Within HSE06, MoAgO2F4 (space group P-1) is found to have a cell volume per atom of 17 Å³/atom.
Th6O3N3Te8 (space group P-4m2) (no spin) was studied in r2SCAN+rVV10, where its cell volume per atom equals 24 Å³/atom.
Within PBE, Sn2Ni2Tb (space group P21/m) (remark: 4f moments left out) is found to have a magnetic moment of 0.0 μB/atom.
Ag2KCs2Cl5 (space group Immm) was studied in HSE06, where its calculated energy band gap equals 3.6 eV.
Within DD-r2SCANH with spin-orbit coupling, ZnCs3Br5 (space group I4/mcm) is found to have a DD-r2SCANH minimum direct gap minus fundamental gap of 0.00 eV.
Within r2SCAN, NiPdTe (space group P4/nmm) is found to have a cell volume per atom of 17 Å³/atom.
Within r2SCAN, NbMoO4 (space group I41md) is found to have a calculated energy band gap of 0.0 eV.
Within r2SCAN+U, spinel-type AlFe2O4 is found to have a calculated minimum direct band gap of 0.17 eV.
Within r2SCAN+rVV10, Tl2Si2Te5 (space group C2/c) is found to have a calculated density of 5.93 g/cc, a formation energy ΔEcp relative to the most competing phases of 39 meV per atom and an energy of cohesion of 3.15 eV atom⁻¹.
RuCuO2 (space group R-3m) was studied in r2SCAN, where its calculated energy band gap equals 0.0 eV.
rucklidgeite (Bi2PbTe4) was studied in rev-vdW-DF2, where its calculated density equals 7.81 g/cc and its formation energy ΔEcp relative to the most competing phases equals -9 meV per atom. Measurements on it find a density of 7.93 g/cm³ (trigonal, X-ray density).
ThFe4Sm3O12 (space group R3) was studied in HSE06, where its formation enthalpy equals -2.7 eV atom⁻¹.
Within r2SCAN+U, CoKF4 (space group Cmcm) is found to have a formation enthalpy of -2.5 eV atom⁻¹.
EuH2B2O3 (space group P21) was studied in r2SCAN, where its calculated density equals 4.92 g/cc, its formation energy ΔEcp relative to the most competing phases equals 90 meV per atom and its energy of cohesion equals 5.41 eV atom⁻¹.
Within r2SCAN, Mn5FeSi2 (space group P-4m2) is found to have a maximum on-site magnetic moment of 3.31 Bohr magnetons, a saturation magnetization of 0.18 T, an abs((N_↑ − N_↓)/(N_↑ + N_↓)) at EF of 41 % and an energy advantage of parallel spin alignment over the best alternative arrangement of -160 meV per magnetic atom.
V2LiO4 (space group P2/m) was studied in r2SCAN+U, where its cell volume per atom equals 10 Å³/atom. In the lab, V2LiO4 (Fd-3m) shows a volume of 10.00 Å³/atom (295 K, diffraction).
Within r2SCAN, chalcopyrite copper indium telluride is found to have a cell volume per atom of 30 Å³/atom. In the lab, CuInTe2 (I-42d) shows a volume of 29.33 Å³/atom (diffraction).
Within PBE, Pt5Ta4Si4 (space group I4/m) is found to have a calculated energy band gap of 0.0 eV.
LiTiN2 (space group I-42d) was studied in r2SCAN, where its magnetic moment equals 0.2 μB/atom.
Within r2SCAN+rVV10, La4C2IBr4 (space group Immm) is found to have a formation enthalpy of -1.6 eV atom⁻¹.
Within r2SCAN, cesium orthovanadate (Cs3VO4) (space group I-43m) is found to have a formation enthalpy of -2.3 eV atom⁻¹.
InRu2Pa2 (space group P4/mbm) was studied in r2SCAN, where its magnetic moment equals 0.0 μB/atom.
Within PBE, Be7Cu3B2 (space group R3m) is found to have a calculated density of 4.61 g/cc, a formation energy ΔEcp relative to the most competing phases of 129 meV per atom, an energy of cohesion of 4.08 eV atom⁻¹ and a DOS at EF of 0.22 per eV per atom.
AuRbTe (space group Pmma) was studied in PBE, where its calculated density equals 5.85 g/cc, its formation energy ΔEcp relative to the most competing phases equals -100 meV per atom and its energy of cohesion equals 2.77 eV atom⁻¹.
lacroixite (NaAlPO4F) was studied in r2SCAN, where its cell volume per atom equals 10 Å³/atom. Measurements on it find a volume of 10.22 Å³/atom (diffraction).
Within r2SCAN, ThNF (space group R-3m) is found to have a magnetic moment of 0.0 μB/atom.
tellurium trioxide (TeO3) (space group Pnma) was studied in HSE06, where its calculated minimum direct band gap equals 2.88 eV.
Mo2Sc3K5S10 (space group C2/m) was studied in r2SCAN+rVV10, where its magnetic moment equals 0.0 μB/atom.
TaNaTeO6 (space group P21) was studied in r2SCAN, where its calculated density equals 6.48 g/cc, its formation energy ΔEcp relative to the most competing phases equals -13 meV per atom and its energy of cohesion equals 5.21 eV atom⁻¹.
TiPO3F3 (space group P-1) was studied in r2SCAN+rVV10, where its formation enthalpy equals -3.1 eV atom⁻¹.
IrTeI (space group P3m1) was studied in r2SCAN+rVV10, where its formation enthalpy equals -0.2 eV atom⁻¹.
K3ScO6 (space group P63/m) was studied in r2SCAN, where its calculated minimum direct band gap equals 3.24 eV.